Computed values

Crystal & Space group & System & Theory & Remark & Result & measured \\
\hline
Ti5NiBPb2 & Amm2 & - & DFT-LDA & doubtful & cell volume per atom 15.8 Å^3/atom & - \\
RbGeCl3 & P21/m & - & HSE06@PBE & - & calculated energy band gap 4.51 eV & optical gap 3.9 eV (powder, UV-visible absorption edge) \\
Cd$_3$SeTe$_2$ & P3m1 & (11$\bar{2}$0) facet, 8.9 Å film & DFT-LDA & - & avg. NN distance r$_{NN}$ 2.644 Å; film thickness t from the outermost nuclear positions 7.359 Å; minimum distance between any two atoms 2.545 Å & - \\
Ga$_2$Al$_3$Sb$_5$ & C2 & (1 0 0) facet, 9.7 Å film & PW91 & - & valence band maximum below the vacuum level 4.48 eV & - \\
Hg3STe2 & P3m1 & - & r2SCAN meta-GGA & - & cell volume per atom 32.3 Å^3/atom & - \\
Ti4Si3Ge & Fmmm & neutral Ge vacancy, 32-atom cell, from the pure elements & r2SCAN meta-GGA & - & defect formation enthalpy ΔH$_f$ 1.83 eV & - \\
W$_3$Ge$_2$Si$_4$ & C2/m & - & r2SCAN meta-GGA & - & unit-cell parameter a 12.15 Å; b-axis length 4.598 Å; unit-cell parameter c 4.578 Å; mass density 10.68 g cm⁻³; avg. NN distance r$_{NN}$ 2.601 Å; conventional-cell β 100.6 ° & - \\
GeSn3Si2N8 & Pm & - & WC & doubtful & directional harmonic mean hole mass ⟨1/m$_h$*⟩⁻¹ 1.546 m0 & - \\
B$_3$N$_2$P & R32 & silicon dopant on a nitrogen site (site 2 of 2), 1 in 12 & PBE+D3 & doubtful: it includes the strain energy of another functional's geometry & substitutional energy 3.16 eV & - \\
MnFeNi & I4mm & (100) surface, 6.1 Å film & DFT (PBEsol) & doubtful & electron work function 4.26 eV & - \\
Ag3Cu3Sn2 & Pm & Ni substituting for Ag (site 1 of 3), 16.7% Ni & DFT (PBEsol) & - & unit-cell parameter a 4.990 Å; b-axis length 4.462 Å; unit-cell parameter c 5.584 Å; doped-site bond distance d$_{avg}$, averaged over the 12 nearest neighbours 2.778 Å; relative variation of the volume per atom -3.250 % & - \\
In$_6$SbAs$_2$P$_3$ & P31m & iron dopant on an indium site (next to 2 As, 1 P and 1 Sb), 1 in 18 & DFT (PBE) & doubtful: the moment doesn't fit the electron count, so bands are partly filled on this k-mesh & net spin magnetization integrated over the cell 4.673 Bohr magnetons; largest single-site spin moment (m$_{max}$) 3.111 Bohr magnetons & - \\
Ga$_3$P$_2$As & I$\bar{4}$m2 & - & HSE06@PBE & - & calculated direct gap E$_g$,dir 2.168 eV & - \\
SiGe$_2$N$_4$ & I$\bar{4}$2d & - & DFT (PBE) & - & cell volume per atom 11.0 Å^3/atom & - \\
SnSeS & Imma & (1 1 0) facet, 10.6 Å film & r2SCAN meta-GGA & - & calculated energy band gap 0.85 eV & SnSeS (alloy, P-3m1): band gap 1.59 eV (nanostructure, diffuse reflectance) \\
Al7BSb4As4 & Pm & - & r2SCAN meta-GGA & - & mass density 4.102 g cm⁻³; avg. NN distance r$_{NN}$ 2.447 Å; unit-cell parameter a 7.150 Å; b-axis length 4.127 Å; unit-cell parameter c 13.73 Å; conventional-cell β 99.77 ° & - \\
CaC2-type barium peroxide & - & lutetium dopant on a barium site, 1 in 8 & DFT (PBEsol) & - & net spin magnetization integrated over the cell 0.999 Bohr magnetons; largest single-site spin moment (m$_{max}$) 0.430 Bohr magnetons & - \\
BaMg2P2 & P-3m1 & Cu substituting for Mg, 1 in 12 & r2SCAN meta-GGA & - & substitutional energy 2.38 eV & - \\
InGa$_2$Sb$_2$Bi & P3m1 & - & DFT (PBEsol) & doubtful & N(E) within ~0.2 eV of E$_F$ 0.044 states/eV per atom & - \\
NbSeTe & P-6m2 & neutral Nb vacancy (next to 6 Te), 24-atom cell, from the pure elements & PBE+D3(BJ) & - & defect formation enthalpy ΔH$_f$ 2.35 eV & - \\
lithium niobate (LiNbO$_3$) & - & thin film exposing the (10$\bar{1}$1) face, about 9 Å thick, with S for the outermost O & DFT (PBE) & - & calculated energy band gap 2.48 eV & - \\
NbWS$_2$Se$_2$ & P3m1 & - & r2SCAN meta-GGA & doubtful & N(E) within ~0.4 eV of E$_F$ 0.366 states/eV per atom & - \\
TiW$_2$CN$_2$ & P$\bar{6}$m2 & - & PET-MAD-S 1.6 (machine-learned potential) & - & ΔH$_f$ -0.86 eV/atom & - \\
Hf5Zr2N7 & R-3m & - & DFT (PBE) & - & N(E) within ~0.4 eV of E$_F$ 0.319 states/eV per atom & - \\